First-principles data

## PbAlO(BO3) (Pnma)
BEEF-vdW results
volume: 12.1 Å³ per atom
lab value: volume 11.33 Å³/atom (diffraction)

## bismuth tellurium chloride (P63mc)
vdW-DF2 results
volume: 36.9 Å³ per atom

## alpha-titanium
revPBE results
volume: 17.8 Å³ per atom
lab value: volume 17.64 Å³/atom (diffraction)

## Tl2BiP2S7 (C2/c)
r2SCAN+D3 results
remark: D3 may have made this false
volume: 25.6 Å³ per atom
lab value: volume 25.30 Å³/atom (175 K, diffraction)